Computed values

As measured, Ru (P63/mmc) has a volume of 13.57 Å³/atom (diffraction). Calculations on Ru (Cmcm) with PET-OMAD-S (machine-learned potential) yield a cell volume per atom of 13.3 Å³ per atom.
When CdS (F-43m) is measured, the volume is 24.81 Å³/atom (diffraction). Calculations on zinc-blende CdS (F-43m) with PET-OMAD-S+D3(BJ) (machine-learned potential) yield a cell volume per atom of 24.0 Å³ per atom.
With GGA-PBEsol, we obtain for Al4GaIn3 (#6) a cell volume per atom of 20.1 Å³ per atom.
With GGA-PBEsol, we obtain for Sn3Ge4C (#215) a cell volume per atom of 23.6 Å³ per atom.